Calculated properties

## L12 FeAu₃
DFT (PBE) results
remark: not the ground state
net magnetic moment μ: 0.8 μB per atom
experiment: FeAu3 (alloy, Fm-3m): saturation moment per atom = 0.725 μB

## tetragonal ordered InP₀.₅As₀.₅ (P4̄m2, tetragonal), +1.6% biaxial strain in the (110) plane, other dimensions held
GFN1-xTB (tight binding) results
ΔE vs. the undeformed cell: 5.345 meV/atom
average in-plane stress (σ_xx + σ_yy)/2 (tensile > 0): 1.908 GPa

## orthorhombic Al₆P₅As (Pmm2, orthorhombic)
PET-OMat-S (machine-learned potential) results
lowest q = 0 optical phonon frequency ν_opt (minus sign if imaginary): 81.80 cm⁻¹

## In2ClI (P4/mmm)
DFT (PBE) results
lowest q = 0 optical phonon frequency ν_opt (minus sign if imaginary): -55.51 cm⁻¹

## Mo2GaC MAX phase (P63/mmc)
r2SCAN meta-GGA results
lattice parameter a: 3.063 Å
c lattice constant: 13.07 Å
density ρ: 8.556 g/cm^3
nearest-neighbor distance averaged over all atoms: 2.275 Å
d_min(Ga–first shell): 2.749 Å
longest center-to-vertex distance in the Ga coordination polyhedron: 3.063 Å
experiment: a = 3.01, c = 13.18 Å (powder), density = 8.79 g/cm³ (theoretical density from lattice parameters)

## zinc-blende GaSb (F-43m)
DFT (PBEsol) results
Hill shear modulus: 31.12 GPa
Hill-averaged Young's modulus: 77.90 GPa
total energy per atom referenced to the wurtzite (B4) structure: -11.31 meV/atom
experiment: shear modulus = 34.2 GPa (isotropic average of measured elastic constants), Young's modulus = 76 GPa (cubic, 298 K)

## rhombohedral Hf₂CN (R3̄m, rhombohedral)
PET-MAD-S 1.6 (machine-learned potential) results
cell volume per atom: 12 A^3/atom

## monoclinic AlBNP (Pm, monoclinic)
DFT (PBE) results
D(E) averaged from about 0.2 eV below to about 0.2 eV above E_F: 0.108 states/eV per atom

## orthorhombic Ta₂NbSi₆ (C222, orthorhombic), +3% biaxial strain in the (001) plane, other dimensions held
DFT-LDA results
D(E) averaged from about 0.2 eV below to about 0.2 eV above E_F: 0.357 states/eV per atom

## tetragonal La₂MnAlO₆ (P4/mmm, tetragonal), at 10 GPa
MS2 results
remark: doubtful: the run may have ended in a false, metastable or unconverged electronic or spin state
calculated VBM–CBM gap: 0.0 eV

## monoclinic ordered GeS₀.₂₅Se₀.₇₅ (Pm, monoclinic), +0.5% biaxial strain in the (001) plane
HSE06@PBE results
calculated VBM–CBM gap: 1.4 eV
experiment: GeS0.25Se0.75 (alloy, Pnma): band gap = 1.27 eV (nanostructure, diffuse reflectance)

## GeCSi6 (Cm), -1.2% biaxial strain in the (100) plane
r2SCAN meta-GGA results
lattice parameter a: 12.92 Å
length of lattice vector b: 3.618 Å
c lattice constant: 6.106 Å
density ρ: 2.960 g/cm^3
nearest-neighbor distance averaged over all atoms: 2.135 Å
d_min(Si–first shell): 1.925 Å